According to LDA, a freestanding sheet of TiSSe [No. 156] (1 layer) (remark: doubtful) has a workfunction of 5.61 eV.
According to GGA-PBE, the (11-20) surface of PtIr [R-3m] (6.9 Å film) has a workfunction of 5.12 eV.
At the LDA level, the (010) Ti2LiNaO4 surface [No. 12] (7.3 Å film) shows a workfunction of 2.25 eV.
According to r²SCAN, the (010) NbTiO4 surface [No. 65] (10.2 Å film) has a workfunction of 4.21 eV.
When CoSi2 (Fm-3m) is measured, the work function is 4.4 eV. At the GGA-PBEsol level, the (111) fluorite-type CoSi2 surface (12.3 Å film) shows a workfunction of 5.06 eV.
According to GGA-PBE, a (001)-oriented slab of FeSb2 (about 8 Å thick, with Ni for the outermost Fe) has a workfunction of 4.41 eV.
At the r²SCAN level, the (11-20) GeSi3C3Sn surface [No. 156] (8.4 Å film) shows a workfunction of 4.81 eV.
At the GGA-PBEsol level, the (001) surface of Ni3Sn2Sb2 [C2/m] (10.2 Å film) shows a workfunction of 4.46 eV.
At the WC level, the (010) FeAs2 surface [No. 58] (9.0 Å film) (remark: doubtful) shows a workfunction of 4.97 eV.
As measured, Zr (P63/mmc) has a work function of 4.05 eV (photoelectric measurement). At the GGA-PBE level, the (10-10) α-Zr surface [No. 194] (13.8 Å film) shows a workfunction of 3.81 eV.
According to WC, the (100) InAg surface [No. 12] (12.0 Å film) has a workfunction of 4.19 eV.
At the GGA-PBEsol level, the (100) surface of Pd2GaSb [Pmn21] (5.6 Å film) shows a workfunction of 4.62 eV.
At the LDA level, a sheet of In2AsBi [P4mm] (2 layers) (remark: doubtful) shows a workfunction of 4.17 eV.
According to GGA-PBE, the (001) Nb2Ta surface [No. 69] (21.1 Å film) has a workfunction of 4.54 eV.
According to GGA-PBE, the (010) Al2AgNi surface [No. 12] (8.5 Å film) has a workfunction of 4.32 eV.
According to GGA-PBEsol, the (100) surface of IrO2 [P42/mnm] (11.2 Å film) has a workfunction of 6.08 eV.